compound; symmetry; system; functional; remark; atomic volume [Å^3/atom]; observed
orthorhombic Al₂Pd₃Zn₃; Pmm2; -; PET-OMat-S (machine-learned potential); -; 14.8; -
orthorhombic P₂Zr; Pnma; -1% uniaxial deformation along [010]; DFT (PBEsol); -; 16.2; unstrained P2Zr (Pnma): volume 16.69 Å³/atom (diffraction)
orthorhombic Al₂O₅Si; Cmcm; -; PET-MAD-S 1.6+D3(BJ) (machine-learned potential); -; 9.1; Al2O5Si (P-1): volume 9.13 Å³/atom (diffraction)
Ta2WReS8; Pmm2; -; PBE+D3(BJ); -; 17.8; -
orthorhombic Al₂MgO₆Zr; Pmma; Pmma ordering, 33% unlike pairs; DFT (PBEsol); -; 9.5; -
cubic AgCr₂Te₄; Fd3̄m; biaxially strained by -0.5% in the (001) plane; PET-OMat-S (machine-learned potential); -; 27.1; unstrained AgCr2Te4 (Fd-3m): volume 26.25 Å³/atom (diffraction)
tetragonal ordered CaZr₀.₅Ti₀.₅O₃; P4/mmm; -; rigid-ion Morse (force field); -; 12.7; -
monoclinic ordered Sc₀.₄In₀.₂Al₀.₄N; C2/c; -; DFT (r2SCAN); -; 10.5; -
monoclinic PtSe₄Zr; P2/m; +1.5% uniaxial deformation along [100]; DFT (LDA); -; 21.7; -
L10 GaMn; P4/mmm; magnetic moments reversed on every other (001) plane; DFT (PBEsol); -; 12.8; -
K; Im-3m; -; DFT (PBE); -; 73.1; volume 72.23 Å³/atom (78 K, diffraction)
GaAlO3; Cm; -3% biaxial strain in the (001) plane; SevenNet-0+D3(BJ) (machine-learned potential); -; 9.7; -
orthorhombic PbSSeSn; Pmm2; -; PET-OMat-S (machine-learned potential); -; 28.2; -
rhombohedral KS₂Y; R3̄m; +1.5% uniaxial deformation along [112̄0]; PET-OMat-S (machine-learned potential); -; 26.4; unstrained KS2Y (R-3m): volume 25.54 Å³/atom (293 K, diffraction)
cubic Cu₃MgO₄; P4̄3m; P = 4 GPa; DFT (LDA); doubtful; 10.7; -
hexagonal BaSi₂; P6/mmm; -; PBE+D3; -; 24.5; volume 26.87 Å³/atom (diffraction)
tetragonal AlNaTe₂; I4/mcm; -; DFT (PBEsol); -; 28.0; -
PbCdS2; P4/mmm; at 6 GPa; DFT (PBE); -; 22.0; -
PtPd2NiSi2; P-4m2; -0.75% biaxial strain in the (100) plane; DFT (PBEsol); -; 14.4; -
NbWMo2S8; Imm2; -; vdW-DF; -; 20.2; -
cubic Ga₂LiPt; Fm3̄m; -; DFT (PBE); -; 14.8; volume 13.87 Å³/atom (diffraction)
Rb4KNaAu2O2; P4/mmm; -3% biaxial strain in the (001) plane; DFT (PBEsol); -; 28.2; -
monoclinic CoGe₂Ni₂PtSi₂; Pm; biaxially strained by -1.5% in the (010) plane; DFT (PBEsol); -; 13.0; -
cubic B₆Sr; Pm3̄m; -1.6% uniaxial deformation along [110]; DFT (PBEsol); -; 10.3; -